## niobium oxytrichloride (P4_2/mnm)
r2SCAN+D3(BJ) results
electron effective mass: 1.10 m_e

## Ir2O8RuW (Cmmm)
PET-OMat-S (machine-learned potential) results
bulk modulus: 252 GPa

## Ir2Pd (I4/mmm), biaxially strained by -1.6% in the (001) plane
SCAN results
remark: doubtful
energy relative to the unstrained cell: 12.04 meV/atom

## silver tetrafluoroaurate (I4/mcm)
DFT-PBEsol results
volume: 15 Å³/atom
lab value: volume = 15.12 Å³/atom (diffraction)

## Li2NbO6Ta (R3)
RPBE results
volume: 11 Å³/atom

## MoO6W (P4/mmm), at p = 5 GPa
DFT-PBEsol results
change in volume: -2.041 %

## 4H-tin disulfide
PBE+D3(BJ) results
volume: 22 Å³/atom

## S3SeW2 (P3m1)
PBE+D3(BJ) results
bulk modulus: 64 GPa